Simulation summary

Q: What does evGW0@r2SCAN give for Cl6Mo [P-31m] (P = 0.5 GPa)?
A: The calculated band gap is 2.71 eV.

Q: What does vdW-DF-cx give for Ir2Ni3 [I4/mmm]?
A: The calculated band gap is 0.00 eV.

Q: What does LDA give for CdCN2 (cadmium cyanamide) [I-42d] (cell parameters taken from ZnCN2)?
A: The calculated band gap is 2.36 eV.

Q: What does TASK give for SrCrF4 [I4/mcm] (no spin)?
A: The calculated band gap is 0.58 eV.

Experiment gives unstrained ZrSi (phase not stated) a band gap of 0 eV (metallic, no gap).
Task: estimate the LDA result for β-zirconium monosilicide [Cmcm] (under uniaxial strain of -2% in the [001] direction).
Answer: calculated band gap 0.00 eV

As measured, Ta2O5 (phase not stated) has a band gap of 4.0 eV (n-type).
Task: estimate the HSE06 result for B-tantalum(V) oxide [C2/c] (under biaxial strain of -1% in the (100) plane).
Answer: calculated band gap 4.63 eV

As measured, CoO2Pt (R-3m) has a band gap of 0 eV (delafossite 3R, metallic, no gap).
Q: What does AM05 give for CoO2Pt delafossite?
A: The calculated band gap is 0.00 eV.

Measurements on unstrained BaTiO3 (tetragonal perovskite) find a band gap of 3.2 eV (approximate value).
Q: What does mTASK give for BaTiO3 (barium titanium oxide) [Amm2] (sheared by +4.5% between the [010] and [100] axes)?
A: The calculated band gap is 3.40 eV.

Task: estimate the HSE12s result for Cu2Rh5 [Immm].
Answer: calculated band gap 0.00 eV

Task: estimate the PBEsol result for Li2SnF6 (lithium hexafluorostannate) [P321] (under biaxial strain of +1% in the (10-10) plane).
Answer: calculated band gap 5.39 eV

Q: What does HSE06 give for ordered Sr0.8Ca0.2O [I4/m]?
A: The calculated band gap is 4.86 eV.

Q: What does WC give for NbMoCo6 [P-6m2]?
A: The calculated band gap is 0.00 eV.

Task: estimate the PBEsol result for As5Ga6N [P3m1].
Answer: calculated band gap 0.00 eV

Task: estimate the r2SCAN result for CoGeW [Pnma] (cell parameters taken from VCoGe).
Answer: calculated band gap 0.00 eV

Task: estimate the PBEsol result for Ga2NiSc2 [Amm2].
Answer: calculated band gap 0.00 eV

Task: estimate the HSE06 result for Hf2NbAl [Cmcm] (-2% uniaxial strain along [001]).
Answer: calculated band gap 0.00 eV

Task: estimate the r2SCAN result for Pb2SeTe4Zn3 [Immm] (cell parameters taken from Pb2Cd3SeTe4).
Answer: calculated band gap 0.00 eV

Task: estimate the LDA result for N6Sc8Zr [R-3] (P = 1.5 GPa).
Answer: calculated band gap 0.00 eV

Task: estimate the HSE06 result for FeIrSi2Y [I-4m2] (under biaxial strain of +2% in the (001) plane, other dimensions fixed).
Answer: calculated band gap 0.00 eV

Task: estimate the HSE06+D3(BJ) result for Ga4In4Se7Te [P3m1].
Answer: calculated band gap 0.91 eV

Task: estimate the TPSSh result for Ca2SSb2Sr2 [I4/mmm].
Answer: calculated band gap 1.33 eV

Task: estimate the r2SCANh result for C3H5AuClN [P2_1/m].
Answer: calculated band gap 4.45 eV

Task: estimate the HSE06 result for CaNi2AlIn [I-4m2].
Answer: calculated band gap 0.00 eV

Q: What does AM05 give for MgS3Zn2 [I-4m2]?
A: The calculated band gap is 2.46 eV.